Ag2 Cu7 in #162, at the lattice parameters of Ni2Cu7 by r2SCAN => bulk modulus 284 GPa
Au3 Sb1 Sr4 in #139 by r2SCAN => bulk modulus 42 GPa
Be1 Hg1 Se4 Sn1 in #82 by PET-OMAD-S (machine-learned potential) => bulk modulus 37 GPa
FeVO4 in C2/m by PBEsol (remark: not the ground state; doubtful) => bulk modulus 126 GPa [measured: FeVO4 (P2/c): bulk modulus = 174 GPa (high-pressure powder XRD)]
Cr1 Cu2 Pd5 in #139 by r2SCAN (remark: not the ground state) => bulk modulus 169 GPa
Ba2AlTaO6 in Fm-3m by SevenNet-0 (machine-learned potential) => bulk modulus 155 GPa
As2 Bi2 Hf3 Zr1 in #156 by PET-OMAD-S (machine-learned potential) => bulk modulus 108 GPa
TaAu2 in P6/mmm by PBEsol => bulk modulus 216 GPa
Pt6 Sn1 Ta1 in #123, at the lattice parameters of TaPt6Ga by PET-MAD-S 1.6 (machine-learned potential) => bulk modulus 236 GPa
Hf4GaS8 in F-43m by PET-OMat-S (machine-learned potential) => bulk modulus 40 GPa
C26H26I2N2S3 in #2 by rVV10 => bulk modulus 15 GPa
Au1 Cu1 In2 Ni2 in #65 by PET-OMat-S (machine-learned potential) => bulk modulus 95 GPa
MgTlO6Br in P312 by SevenNet-0 (machine-learned potential) => bulk modulus 107 GPa
Ag1 Cd1 Y1 in #12 by HSE06 (remark: doubtful: it relaxed to a cell whose proportions differ from the given one's by over 8%) => bulk modulus 64 GPa
Co1 Ge4 in #152, at the lattice parameters of RuGe4 by SevenNet-0 (machine-learned potential) => bulk modulus 51 GPa
EuAgTeF in P4/nmm by SevenNet-0 (machine-learned potential) => bulk modulus 53 GPa
Co4 Ga3 Ge1 in #166, at the lattice parameters of Co4Ga3Sn by r2SCAN => bulk modulus 126 GPa
Ba1 Pb3 Rh1 in #107 by r2SCAN => bulk modulus 56 GPa
Na1 O7 S2 Ta1 in #63 by MACE-MPA-0+D3(BJ) (machine-learned potential) => bulk modulus 36 GPa
Br3 Zn1 in #5, at the lattice parameters of CdBr3 by PBEsol => bulk modulus 2 GPa
Ge2 Ta2 W1 in #127 by PET-OMat-S (machine-learned potential) => bulk modulus 192 GPa
Hg1 S1 Se2 Zn2 in #36 by PBEsol => bulk modulus 63 GPa
Bi6 Pt4 Sr1 in #15 by MACE-MPA-0 (machine-learned potential) => bulk modulus 69 GPa
Co4 Ge1 Hf2 Si3 in #38 by PET-OMat-S (machine-learned potential) => bulk modulus 180 GPa